Simulation summary

Within PBE, CoNiAl2 (P4/mmm) is found to have an atomic volume of 12 Å³/atom. Within MACE-MPA-0 (machine-learned potential), rammelsbergite (nickel diarsenide) ((001)-plane biaxial strain: +0.8%) is found to have an atomic volume of 17 Å³/atom. Measurements on unstrained NiAs2 (Pnnm) find a volume of 16.29 Å³/atom (diffraction). BiInS3 (P21/m) was studied in PET-OMat-S (machine-learned potential), where its atomic volume equals 26 Å³/atom. Sn2SeTe (P21/m) was studied in r²SCAN+rVV10, where its atomic volume equals 30 Å³/atom. Within PBEsol, TaVP2 (Imm2) is found to have an atomic volume of 14 Å³/atom. Within PBE, CaGe (Cmcm) is found to have an atomic volume of 25 Å³/atom. Within PBE, Al8P7As (Pmm2) (+1% uniaxial strain along [010]) is found to have an atomic volume of 21 Å³/atom. Within PET-MAD-S 1.6 (machine-learned potential), Sc3GaN4 (P4/mmm) is found to have an atomic volume of 11 Å³/atom.